Crystal  Space group  System  observed  Theory  Result
NaTlIn4  Immm  -  -  r²SCAN  heat of formation -0.1 eV/atom
Co₃PdSb₄  No. 194  -  -  r²SCAN  K_0 110 GPa
CoInTeO₅  No. 11  -  -  r2SCAN+U+rVV10  maximum local magnetic moment 2.62 μB; μ_0M 0.00 T; E(lowest non-FM order) − E(FM) -13 meV per magnetic atom
Na2Pb  P63/mmc  -  -  the learned potential PET-MAD, at its own relaxed structure and not DFT's  equilibrium volume predicted by a machine-learned interatomic potential 29.22 Å³ per atom; MLIP formation energy (MLIP-relaxed structures) -0.226 eV/atom; formation energy with respect to competing phases, with relaxations and energies from the same ML interatomic potential 36 meV/atom
Mg₂Cr₂S₅  No. 25  -  -  r2SCAN+rVV10  ρ_calc 3.16 g/cc; energy above the lowest-energy combination of other phases 24 meV/atom; E_coh 4.27 eV/atom
B-Ta₂O₅  -  no spin  Ta2O5 (Pmmm): volume = 12.73 Å³/atom (diffraction)  r2SCAN+rVV10  cell volume per atom 12 Å³ per atom
SiAs₂Se₅  No. 12  -  -  r2SCAN+rVV10  calculated E_g (direct) 1.14 eV
Cd₄BeO₅  No. 4  -  -  r²SCAN  magnetic moment per atom 0.0 μB/atom
KMnSb  No. 129  -  -  r2SCAN+rVV10  K_0 28 GPa
B2O3  Cc  -  -  r2SCAN+rVV10  lowest optical phonon frequency at Γ 32 cm-1; highest phonon frequency at Γ with the non-analytical term correction 1568 cm-1
Ca₄NiO₅  No. 59  -  -  r2SCAN+U  heat of formation -2.8 eV/atom
PdV₂S₆  No. 162  -  -  r²SCAN  heat of formation -0.7 eV/atom